Simulation summary

| crystal | symmetry | system | method | remark | result | experiment |
|---|---|---|---|---|---|---|
| tetragonal CuMgPI | P4/mmm | - | PET-OMat-S (machine-learned potential) | doubtful: the cell is unstable against strain in DFT | elastic constant C44 22.24 GPa; Poisson's ratio (Hill average) 0.393 | - |
| orthorhombic Si2GeO6 | C222 | (001) in-plane biaxial strain of +1% | rigid-ion Morse (force field) | - | volume 15.0 Å³/atom | - |
| orthorhombic LiMnRhO4 (lithium manganese rhodium oxide) | Imma | -2% axial strain in the [100] direction | DFT-PBEsol | - | largest spin moment on one atom 2.429 μB; energy relative to the unstrained cell 2.593 meV/atom; uniaxial stress, positive in tension -4.070 GPa | - |
| wurtzite gallium phosphide | - | - | PW91 | - | volume 21.2 Å³/atom | GaP (F-43m): volume 20.24 Å³/atom (diffraction) |